Simulation summary

Hf3Ti3AuAl2 (Amm2)
functional: RPBE
DOS at the Fermi level: 0.901 states/eV per atom

MgGeAs2 (Pna21)
functional: DFT (PBE)
remark: doubtful: it includes the strain energy of another functional's geometry
formation energy per atom: -0.26 eV per atom

Ba2ZrTiO6 (Fm-3m), at 5 GPa
functional: DFT (PBE)
mean atomic volume: 13.7 A^3/atom

Sn2GeSiO8 (P3)
functional: SevenNet-l3i5 (machine-learned potential)
mean atomic volume: 20.7 A^3/atom

BiTaO4 (Pbcn)
functional: HSE06 hybrid DFT
computed E_gap: 4.09 eV
expt.: BiTaO4 (phase not stated): band gap = 2.7 eV

ThOs2Ge2 (I4/mmm)
functional: DFT-LDA
density of states N(E) averaged over approximately E_F ± 0.2 eV: 0.547 states/eV per atom

Mg2HfTiO6 (I4mm)
functional: RPBE
effective mass of electrons: 0.49 m₀

bcc Sb
functional: DFT (PBEsol)
remark: doubtful
mean atomic volume: 25.9 A^3/atom
expt.: Sb (R-3m): volume = 30.20 Å³/atom (diffraction)

FeB-type TiSi, +2.4% strain applied along the [001] axis
functional: vdW-DF-C09
density of states N(E) averaged over approximately E_F ± 0.2 eV: 0.322 states/eV per atom

PbAl2ZrO6 (R32)
functional: DFT (PBEsol)
mean atomic volume: 10.4 A^3/atom

ordered Sn0.5Si0.5O2 (I41md), -0.5% strain applied along the [001] axis
functional: PBE+D3(BJ)
harmonic mean of the directional hole effective masses: 1.495 m₀

AlAs, +0.75% strain applied along the [111] axis
functional: RPBE
remark: doubtful: the result may have an error that comes from the set-up or the analysis
effective mass of electrons: 0.33 m₀
expt.: unstrained AlAs (zincblende, F-43m): electron mass = 0.35 m_e (X minimum)

Ta2NbCo9 (P-3m1), under 7.5 GPa
functional: r2SCAN meta-GGA
density of states N(E) averaged over approximately E_F ± 0.4 eV: 0.805 states/eV per atom

Ge3NbO8 (P-4m2)
functional: MACE-MPA-0 (machine-learned potential)
formation energy per atom: -1.82 eV per atom

Ba2TiPbO6 (Fm-3m)
functional: DFT-LDA
harmonic mean of the directional hole effective masses: 1.153 m₀
Voigt–Reuss–Hill shear modulus: 95.87 GPa
isotropic Young's modulus in the Voigt–Reuss–Hill (VRH) scheme: 239.8 GPa
C11: 301.0 GPa
C12: 89.96 GPa

MnFe2Co (Pmmm)
functional: WC
density of states N(E) averaged over approximately E_F ± 0.2 eV: 0.940 states/eV per atom
average electron speed at the Fermi level: 2.617 10⁵ m/s
spin polarization ratio near the Fermi energy: 56.32 %
maximum site-projected spin moment: 2.510 μB